First-principles data

Formula & Space group & System & Method & Remark & Result & expt. \\
\hline
NbGaO4 & Pnc2 & - & r²SCAN & - & average volume per atom 10.7 Å³ per atom & NbGaO4 (C2): volume 12.59 Å³/atom (diffraction) \\
oxammite (C2H10N2O5) & - & +2.4% biaxial strain parallel to (100), zero out-of-plane strain & RS-DDH & - & calculated band gap Eg 7.61 eV & - \\
Au2La3 & P4/mbm & - & PET-OMAD-S (machine-learned potential) & - & average volume per atom 28.3 Å³ per atom & - \\
C6H2Br2N2O & P212121 & at 4 gigapascals & r2SCAN+D3(BJ) & - & maximum distance from N to its first-shell neighbors 1.363 Å; volumetric change -16.69 % & - \\
WHfO5 & Cm & at the lattice parameters of TiWO5 & HSE & - & calculated lowest direct bandgap 1.888 eV & - \\
Ba2PtPdPb4 & Amm2 & - & MACE-MPA-0 (machine-learned potential) & - & average volume per atom 29.6 Å³ per atom & - \\
C52H46O4 & P-1 & at 2 GPa & HSE06+D3(BJ) & - & calculated band gap Eg 2.49 eV & - \\
GaIn6P6Sb & R3m & - & r2SCAN-L & - & calculated band gap Eg 0.00 eV & - \\
Ga6ScY & P4/mmm & - & HSE12s & - & density of states within about 0.2 eV of the Fermi energy 0.349 states/eV per atom & - \\
FeVMn4Ge2N2 & I422 & - & GGA-PBEsol & doubtful & ΔEf -0.38 eV/atom & - \\
C15 Al2La & - & - & r2SCAN+SOC & - & density of states within about 0.2 eV of the Fermi energy 0.583 states/eV per atom & - \\
C7H3F2As & P21/m & at 2 gigapascals & TASK & - & conduction-band effective mass 2.57 m_e & - \\
RuMnBr6 & C2/m & -2.4% (010) biaxial strain & r2SCAN+rVV10 & - & maximum distance from Br to its first-shell neighbors 2.695 Å; strain perpendicular to the (010) plane 1.579 % & - \\
ordered ZnS0.6Se0.4 & Cm & - & LDA & - & hole eff. mass (directional harmonic avg.) 0.288 m_e & - \\
ZnAuBa & Cmcm & - & r2SCAN+SOC & - & density of states within about 0.4 eV of the Fermi energy 0.589 states/eV per atom & - \\
B20 CrGe & - & at 9 gigapascals & LDA & - & total magnetic moment per atom 0.32 μB/atom & - \\